Simulation summary

With GGA-PBEsol, we obtain for fcc Ni(111) surface (10.2 Å film) (remark: doubtful: it includes the strain energy of another functional's geometry) a surface formation energy of 2.31 J/m^2. Experimentally, Ni (Fm-3m) has a mean surface energy of 1.81 J/m² (solid at melting point). With HSE06@PBE, we obtain for an isolated sheet of HfSSe (C2/m, No. 12) (2 layers) a theoretical E$_{g}$ of 1.46 eV. Calculations on antifluorite Ir$_{2}$P(111) surface (6.5 Å film) with PET-OMat-S (machine-learned potential) yield a surface formation energy of 1.89 J/m^2. Calculations on rock-salt EuO(110) surface (7.0 Å film) with GGA-PBEsol yield a theoretical E$_{g}$ of 0.00 eV. Experimentally, bulk EuO (Fm-3m) has an optical gap of 1.11 eV (298 K, optical absorption). Calculations on the (001) surface of YSc2N3 (Cmcm) (11.7 Å film) with r2SCAN+D3(BJ)-ATM yield an E$_{vac}$ − E$_{CBM}$ of 2.88 eV. Calculations on VSnS$_{4}$ (P2/m, No. 10) with LDA yield a V/N of 18.6 Å³/atom. Calculations on CoRu$_{2}$Si$_{6}$ (Immm, No. 71) with PET-OMat-S (machine-learned potential) yield a heat of formation of -0.38 eV per atom. With GGA-PBE, we obtain for the (100) surface of alpha-ZrSi (Pnma) (3.5 Å film) an average DOS within approximately ±0.2 eV of the Fermi level of 0.882 states/eV per atom. Calculations on a neutral Al-on-Li antisite (next to 4 Al and 4 Li) in Li2AgAl (F-43m) (32-atom cell, from the pure elements) with GGA-PBEsol yield an E$_{form}$ of 0.05 eV. Calculations on layered hexagonal AlN(10-10) surface (14.3 Å film) with r2SCAN+rVV10 yield an E$_{vac}$ − E$_{CBM}$ of 2.67 eV. As measured, AlN (P63mc) has an electron affinity of 1.9 eV. With PBEsol+D3, we obtain for WZ InAs(10-10) surface (11.2 Å film) a theoretical E$_{g}$ of 0.70 eV. As measured, InAs (wurtzite, P63mc) has a band gap of 0.48 eV (nanostructure, 10 K, polarized photocurrent spectroscopy). Calculations on ScCuS$_{2}$(11-20) surface (P3m1, No. 156) (9.3 Å film) with MACE-MPA-0 (machine-learned potential) yield a surface formation energy of 0.61 J/m^2.